{"compound": "Nb4TaTe3S", "space_group": "Cm", "method": "r²SCAN+rVV10", "volume [Å³/atom]": 20.3}
{"compound": "AlGa3As4", "space_group": "P63mc", "method": "r²SCAN+rVV10", "volume [Å³/atom]": 22.6}
{"compound": "TiMoGeC", "space_group": "P3m1", "method": "r2SCAN", "volume [Å³/atom]": 13.3}
{"compound": "BaSeS", "space_group": "C2/m", "method": "r²SCAN+rVV10", "volume [Å³/atom]": 29.7}
{"compound": "ZnSbF7", "space_group": "Imma", "method": "r²SCAN+rVV10", "volume [Å³/atom]": 14.7}
{"compound": "Pt2Cs", "space_group": "Fd-3m", "method": "PBE", "volume [Å³/atom]": 22.4}
{"compound": "IrLiP", "space_group": "P4/nmm", "method": "r²SCAN+rVV10", "volume [Å³/atom]": 14.9}
{"compound": "GaScO3", "space_group": "R-3", "method": "r2SCAN", "volume [Å³/atom]": 10.6}
{"compound": "EuPbTe2", "space_group": "P4/mmm", "method": "r²SCAN+rVV10", "volume [Å³/atom]": 34.6}
{"compound": "TbNiGe3", "space_group": "Cmmm", "method": "r2SCAN", "volume [Å³/atom]": 17.9}
{"compound": "Ga4Pt4K", "space_group": "I4/m", "method": "r²SCAN+rVV10", "volume [Å³/atom]": 19.6}
{"compound": "Rh2LaSi2", "space_group": "I4/mmm", "method": "r2SCAN", "volume [Å³/atom]": 17.6}
{"compound": "SiB3CP3", "space_group": "P3m1", "method": "r2SCAN", "volume [Å³/atom]": 11.4}
{"compound": "NpO3", "space_group": "C2/c", "method": "r2SCAN", "volume [Å³/atom]": 17.6}
{"compound": "CuZrSiAs", "space_group": "P4/nmm", "method": "r2SCAN", "volume [Å³/atom]": 16.1}
{"compound": "Ga3Pt", "space_group": "Cmcm", "method": "r2SCAN", "volume [Å³/atom]": 16.7}
{"compound": "NbO2", "space_group": "I41/a", "method": "r2SCAN", "volume [Å³/atom]": 11.7}
{"compound": "magnetoplumbite-type Al12CaO19", "method": "r2SCAN", "volume [Å³/atom]": 9.1}
{"compound": "CuYTe2", "space_group": "P3m1", "method": "r2SCAN", "volume [Å³/atom]": 28.2}
{"compound": "Cd2GeO4", "space_group": "Pna21", "method": "r²SCAN+rVV10", "volume [Å³/atom]": 13.0, "observed": "Cd2GeO4 (Pnma): volume = 13.54 Å³/atom (diffraction)"}
{"compound": "NaAlH4", "space_group": "I41/a", "method": "r2SCAN", "volume [Å³/atom]": 11.3, "observed": "volume = 11.92 Å³/atom (diffraction)"}
{"compound": "RuKAs", "space_group": "P4/nmm", "method": "r²SCAN+rVV10", "volume [Å³/atom]": 22.6}
{"compound": "alpha-NaOH", "method": "r2SCAN", "volume [Å³/atom]": 10.5, "observed": "NaOH (P21/m): volume = 10.98 Å³/atom (diffraction)"}
{"compound": "MgK2O2", "space_group": "Ibam", "method": "r2SCAN", "volume [Å³/atom]": 16.8}
{"compound": "Hf2CsN3", "space_group": "P63/mmc", "method": "r²SCAN+rVV10", "volume [Å³/atom]": 15.1}
{"compound": "MgTiN2", "space_group": "R-3m", "method": "r²SCAN+rVV10", "volume [Å³/atom]": 9.7}
{"compound": "PtLi2Si3", "space_group": "P63/mmc", "method": "r2SCAN", "volume [Å³/atom]": 14.4}
{"compound": "PbRu2Th2", "space_group": "Cmmm", "method": "r2SCAN", "volume [Å³/atom]": 24.0}
{"compound": "Ru2LaSi2", "space_group": "I4/mmm", "method": "PBE", "volume [Å³/atom]": 18.0}
{"compound": "CuSe2", "space_group": "Pnnm", "method": "PBE", "volume [Å³/atom]": 20.0, "observed": "volume = 19.43 Å³/atom (diffraction)"}
{"compound": "Rb2Pt3Tl5", "space_group": "Fmmm", "method": "r2SCAN", "volume [Å³/atom]": 29.3}
{"compound": "Al4Re5Si6", "space_group": "I4", "method": "r2SCAN", "volume [Å³/atom]": 13.3}